Computed values

1. bcc Au: PET-OMat-S (machine-learned potential) cell volume per atom 18 Å³ per atom; vs experimental value: Au (Fm-3m): volume 16.96 Å³/atom (diffraction)
2. rhombohedral ZrPd4AuZn2 (R-3m), external pressure of 10 GPa: SevenNet-l3i5 (machine-learned potential) cell volume per atom 15 Å³ per atom
3. HfTa2C3 (P21/m): DFT-r2SCAN cell volume per atom 12 Å³ per atom
4. La3AgGeS7 (P63), -2% biaxial strain in the (0001) plane: DFT-PBE cell volume per atom 23 Å³ per atom
5. trigonal CaMg2Sb2 (P-3m1), (0001)-plane biaxial strain: +1.5%: MS2 cell volume per atom 29 Å³ per atom; vs experimental value: unstrained CaMg2Sb2 (P-3m1): volume 28.51 Å³/atom (diffraction)
6. CuRu3 (R-3m): SevenNet-l3i5 (machine-learned potential) cell volume per atom 14 Å³ per atom
7. rhombohedral Sc3SbTe6 (R3m): DFT (LDA) cell volume per atom 29 Å³ per atom
8. monoclinic SrRuO3 (C2/m): DFT-PBE cell volume per atom 13 Å³ per atom; vs experimental value: SrRuO3 (Pnma): volume 12.08 Å³/atom (diffraction)
9. FeNiB (Amm2), +1.5% uniaxial strain along [001]: MACE-MPA-0 (machine-learned potential) cell volume per atom 9 Å³ per atom
10. tetragonal CdZn3SeTe3 (P4/mmm): DFT-PBEsol cell volume per atom 23 Å³ per atom
11. trigonal Pt5SSe6Te3 (P3m1), (0001)-plane biaxial strain: +0.5%: r2SCAN+D3(BJ) cell volume per atom 22 Å³ per atom
12. LaPO4 (I41/amd): DFT-r2SCAN cell volume per atom 14 Å³ per atom; vs experimental value: LaPO4 (P21/c): volume 12.74 Å³/atom (diffraction)